Calculated properties

Q: What does r2SCAN+rVV10 give for h-BN ((0001) plane strained biaxially by -3%)?
A: The energy relative to the unstrained cell is 61.59 meV/atom and the mean in-plane stress, positive in tension is -39.54 GPa.

Task: estimate the GGA-PBEsol result for orthorhombic ordered Ga₀.₅Al₀.₅P₀.₅Sb₀.₅ (Pmm2) (remark: without LO-TO splitting).
Answer: highest zone-center phonon 396 cm⁻¹

As measured, InSe (phase not stated) has a density of 5.55 g/cm³.
Q: What does PBE+D3(BJ) give for cubic InSe (F4̄3m)?
A: The density is 4.673 g/cm³, the mean distance to the nearest neighbour is 2.817 Å, the lattice constant a is 6.506 Å and the shortest distance from In to another atom is 2.817 Å.

Task: estimate the WC result for hcp Ag (P6₃/mmc).
Answer: density of states within about 0.2 eV of the Fermi level 0.285 states/eV per atom

Task: estimate the GGA-PBE result for NaAgS (Pnma).
Answer: lowest optical phonon at the zone centre (negative if imaginary) 26.88 cm⁻¹

Task: estimate the GGA-PBEsol result for cubic CaZrO₃ (Pm3̄m).
Answer: lowest optical phonon at the zone centre (negative if imaginary) -181.4 cm⁻¹

Experiment gives unstrained KNbO3 (orthorhombic perovskite, Amm2) a highest zone-centre phonon of 600 cm⁻¹ (ceramic, 300 K, Raman).
Q: What does r²SCAN give for tetragonal KNbO₃ (-0.75% axial strain in the [110] direction) (remark: without LO-TO splitting)?
A: The highest zone-center phonon is 626 cm⁻¹.

Task: estimate the GFN1-xTB (tight binding) result for HfTi3O8 (Cm) (-1.2% biaxial strain in the (001) plane) (remark: doubtful).
Answer: electron effective mass 2.70 electron masses

Q: What does PET-OMat-S (machine-learned potential) give for rhombohedral ZrSn₃S₈ (R3̄m) (+1.6% [0001] uniaxial strain, lateral dimensions fixed) (remark: without LO-TO splitting)?
A: The highest zone-center phonon is 310 cm⁻¹.

Q: What does EAM (force field) give for tetragonal CoNi₂Cu (I4̄m2) (remark: without LO-TO splitting)?
A: The highest zone-center phonon is 310 cm⁻¹.

Experiment gives CsI (Pm-3m) at ambient pressure a band gap of 6.2 eV.
Q: What does GW (G0W0@PBE) give for B2 CsI (under an applied pressure of 8 GPa)?
A: The calculated band gap is 5.1 eV.

Task: estimate the BLYP result for tetragonal HfZr₂TaN₄ (P4mm) (remark: doubtful: it includes the strain energy of another functional's geometry).
Answer: formation energy -1.4 eV per atom

Q: What does GGA-PBE give for hexagonal MgCr₆Al₂GaAs₃ (P6̄m2) ((0001) plane strained biaxially by -1%)?
A: The calculated band gap is 0.0 eV.

Task: estimate the GGA-PBE result for trigonal LaTiSO₆ (P312).
Answer: density of states within about 0.2 eV of the Fermi level 0.439 states/eV per atom

In experiments on Nb2O5 (phase not stated), the formation enthalpy is -1939 kJ/mol (298 K).
Q: What does GGA-PBEsol give for Nb2O5 (Pmmn) (remark: doubtful: it includes the strain energy of another functional's geometry)?
A: The formation energy is -2.7 eV per atom.

Task: estimate the GGA-PBEsol result for rock-salt TiN (+3% [001] uniaxial strain, lateral dimensions fixed).
Answer: mean distance to the nearest neighbour 2.102 Å, shortest distance from Ti to its first shell of neighbours 2.102 Å and longest distance from Ti to its first shell of neighbours 2.165 Å